DFT results

| Compound | Symmetry | System | observed | Method | Remark | Result |
|---|---|---|---|---|---|---|
| rhombohedral Y₅CN₄ | R-3m | neutral interstitial C, 30-atom cell, chemical potentials of the pure elements | - | DFT-PBEsol | - | formation enthalpy -1.34 eV |
| tetragonal CoGaGe | P4/nmm | - | - | DFT (LDA) | doubtful | bulk modulus B0 135 GPa |
| tetragonal Na₂TlNbO₄ | I-42m | neutral Ne in an interstitial position, 32-atom simulation cell | - | DFT-PBEsol | - | E_onset (α = 10 μm⁻¹) 3.618 eV; reflectivity at 589 nm 14.09 %; real part of the complex refractive index at 589 nm 2.202; k at 589 nm 0.000; real part of the complex refractive index at 193 nm 2.088; k at 193 nm 1.071 |
| monoclinic Y₃Co₂Sn₃ | C2/m | (010) face, d_slab = 6.5 Å | - | AM05 | - | near-Fermi-level density of states (DOS, window half-width ≈ 0.2 eV) 0.983 states/eV per atom |
| orthorhombic HfZr₂PtAu₂Al₃ | Amm2 | - | - | DFT-HSE06 | - | formation energy per atom -0.90 eV per atom |
| orthorhombic Ti₃Co₅ | Cmmm | Mo-on-Ti substitution (8-fold site), on 1 of 12 sublattice sites | - | DFT-PBEsol | - | near-Fermi-level density of states (DOS, window half-width ≈ 0.4 eV) 0.803 states/eV per atom; electron spin polarization in an energy window around EF -4.82 %; maximum site-projected spin moment 0.272 μ_B |
| Hf4NiGe4 | C2/m | - | - | BEEF-vdW | doubtful: it includes the strain energy of another functional's geometry | formation energy per atom -0.59 eV per atom |
| hexagonal TmPtP | P-6m2 | (11-20) face, d_slab = 4.1 Å | - | DFT-r2SCAN | - | γ_surf 1.30 J m⁻² |
| rhombohedral bismuth telluride | R-3m | Se-on-Bi substitution, on 1 of 14 sublattice sites | - | PET-OMat-S (machine-learned potential) | doubtful: it includes the strain energy of another functional's geometry | substitution energy 1.46 eV |
| trigonal Cd₆S₂SeTe₃ | P3m1 | neutral missing Cd atom (site 6 of 6), 36-atom simulation cell | - | DFT-PBEsol | doubtful: the moment doesn't fit the electron count, so bands are partly filled on this k-mesh | computed E_LUMO − E_HOMO 0.000 eV |
| rhombohedral Co₂NiAl₄ | R3m | - | - | EAM (force field) | - | bulk modulus B0 125 GPa |
| tetragonal Y₂Pt₉Ag | P4/mmm | - | - | r2SCAN+rVV10 | - | near-Fermi-level density of states (DOS, window half-width ≈ 0.4 eV) 0.766 states/eV per atom |
| RuB | I41md | (110) surface, 7.0 Å film | - | optPBE-vdW | doubtful: it includes the strain energy of another functional's geometry | γ_surf 2.85 J m⁻² |
| Zr4NbZn3 | P4/mmm | - | - | DFT-HSE06 | - | bulk modulus B0 109 GPa |
| Cd2HgTe3 | Cmc21 | (010) surface, 11.9 Å film | - | DFT-HSE06 | - | EA 3.97 eV |
| Cs2PdSe2 | Pbam | - | - | DFT-PBEsol | - | bulk modulus B0 28 GPa |
| tetragonal NaTaN₂ | I-42d | (110) face, d_slab = 11.3 Å | - | r2SCAN+D3(BJ)-ATM | - | ionization potential 3.93 eV |
| tetragonal MgHfBi | P4/nmm | - | - | HISS+SOC | - | computed band gap 0.00 eV |
| monoclinic Co₂RhPd₁₂ | C2/m | - | - | r2SCAN+rVV10 | doubtful: it includes the strain energy of another functional's geometry | energy of mixing ΔE_mix (reference states: RhPd₄ and CoPd₄, both in space group R-3m) -12.61 meV atom⁻¹ |
| hexagonal NbNi₃ | P6₃/mmc | - | - | PET-OMat-S (machine-learned potential) | - | bulk modulus B0 214 GPa |
| perovskite KNiF3 | Pm-3m | neutral K vacancy, 40-atom cell, from the pure elements | - | vdW-DF2 | doubtful: it includes the strain energy of another functional's geometry | formation enthalpy 5.20 eV |
| tetragonal Ca₄Bi₃SbSe₈F₄ | I4mm | - | - | SevenNet-l3i5+D3(BJ) (machine-learned potential) | - | isotropic shear modulus μ (Hill approximation) 18.87 GPa; Hill-averaged Young's modulus 51.02 GPa; maximum zone-centre vibrational frequency of the computational cell 327.1 1/cm; energy of mixing ΔE_mix (reference states: CaBiSe₂F and CaSbSe₂F, both in space group P4/nmm) 1.185 meV atom⁻¹; νH 0.352; longitudinal sound velocity vl (polycrystalline) 3.765 km s⁻¹ |
| cubic NaCaP | F-43m | (110) face, d_slab = 4.7 Å | - | DFT-PBEsol | - | γ_surf 0.58 J m⁻² |
| tetragonal CuBS₂ | I-42d | Re-on-Cu substitution, on 1 of 8 sublattice sites | CuBS2 (I-42d): optical gap = 3.61 eV (at an unstated temperature, by diffuse reflectance, on a powder) | DD-r2SCANH | doubtful: a missing or small moment may come from starting with too little spin, or none | computed largest energy gap near the Fermi level 0.772 eV; computed E_LUMO − E_HOMO 0.000 eV; M_tot per cell 0.000 μ_B; maximum site-projected spin moment 0.000 μ_B |
| monoclinic gadolinium niobate | C2/c | Au-on-Nb substitution, on 1 of 4 sublattice sites | undoped GdNbO4 (monoclinic fergusonite, C2/c): band gap = 4.93 eV (powder, UV-vis diffuse reflectance) | DFT-HSE06 | - | computed largest energy gap near the Fermi level 3.091 eV; computed E_LUMO − E_HOMO 3.091 eV; M_tot per cell 28 μ_B; maximum site-projected spin moment 6.934 μ_B |
| rhombohedral Sc₃Zr₅N₈ | R-3m | C-on-N substitution (next to 3 Sc and 3 Zr), on 1 of 16 sublattice sites | - | DFT-r2SCAN | - | substitution energy 1.93 eV |
| 1T-titanium diselenide | - | Sc-on-Ti substitution, on 1 of 9 sublattice sites | - | N12 | doubtful: it includes the strain energy of another functional's geometry | substitution energy -0.31 eV |
| orthorhombic In₃GaSb₂As₂ | Amm2 | - | - | DFT-PBEsol | - | formation energy per atom -0.07 eV per atom |
| monoclinic Pd₈Cd₅Au₃Bi₂ | Cm | - | - | DFT-PBEsol | - | calculated density 12.88 g/cm³; ⟨dNN⟩ 2.812 Å; lattice parameter a 9.715 Å; b-axis length 9.140 Å; unit-cell edge length c 7.658 Å; conventional unit-cell parameter β 113.3 degrees |
| hexagonal ordered ScTe₀.₅Se₀.₅ | P-6m2 | - | - | rev-vdW-DF2 | - | computed band gap 0.00 eV |
| monoclinic Cu₂ZnSiSSe₃ | Cm | Ga-on-Zn substitution, on 1 of 4 sublattice sites | - | DFT-HSE06 | doubtful: it includes the strain energy of another functional's geometry | substitution energy 1.50 eV |
| Hf3VAl2C2 | P3m1 | (11-20) surface, 7.9 Å film | - | DFT-r2SCAN | doubtful | net magnetic moment μ 0.13 μB/atom |